Simulation summary

| formula | space group | method | remark | volume [A^3/atom] | observed |
|---|---|---|---|---|---|
| Ba6Ru2N6O | R-3 | HISS | doubtful | 21.2 | - |
| Ti3VN4 | Cmmm | GGA-PBEsol | - | 9.1 | - |
| MnAg3Se4 | I-42m | r²SCAN | - | 25.2 | - |
| CsRb4CuSb2 | R-3m | SevenNet-0 (machine-learned potential) | - | 42.2 | - |
| MgZn2SSe2 | Imm2 | r2SCAN+D3(BJ)-ATM | - | 22.5 | - |
| Nb6AlGaC2 | Amm2 | PET-OMat-S (machine-learned potential) | - | 15.2 | - |
| Zr6CN4O | C2 | HSE | - | 12.1 | - |
| V5InB2 | Immm | r²SCAN | - | 12.8 | - |
| Zr4TiZn5 | P4/mmm | PET-OMAD-S (machine-learned potential) | - | 17.2 | - |
| PtNi3Cu2Al4 | P3m1 | r2SCAN+rVV10 | - | 13.6 | - |
| Sr4Zn | I4/m | r²SCAN | - | 44.6 | - |
| B1 cadmium telluride | - | LDA | - | 26.6 | CdTe (F-43m): volume = 34.01 Å³/atom (diffraction) |